DFT results

crystal, symmetry, method, result, measured
CsCl-type LiPb, -, GGA-PBEsol, volume per atom 21.5 Å³ per atom, volume 21.84 Å³/atom (diffraction)
WTiC2, R-3m, LAK, average DOS within approximately ±0.2 eV of the Fermi level 0.299 states/eV per atom; mean Fermi velocity ⟨vF⟩ 6.093 10⁵ m/s, -
Al₅As₂P₃, R3m, LDA, computed smallest valence-to-conduction band gap at the same k-point 1.947 eV, -
BiNaO₆Ti₂, P4mm, GGA-PBEsol, shear sound speed (polycrystalline) 2.421 km s⁻¹; Debye temperature derived from elastic moduli 350.4 K, -